Compound	Space group	Case	Functional	Result	experiment
Sr2HfTiO6	P4/mmm	-	DFT-r2SCAN	cell length a 4.032 Å; unit-cell parameter c 7.994 Å; density 6.358 g cm⁻³; average nearest-neighbor distance ⟨d_NN⟩ 2.136 Å	-
RuSn2	I4/mcm	at 5 GPa	DFT-r2SCAN	cell length a 6.316 Å; unit-cell parameter c 5.705 Å; density 9.880 g cm⁻³; average nearest-neighbor distance ⟨d_NN⟩ 2.763 Å; shortest Ru nearest-neighbour distance 2.763 Å; longest Ru bond length in the first coordination shell 2.853 Å	RuSn2 (I4/mcm) at ambient pressure: a = 6.389, c = 5.693 Å (diffraction)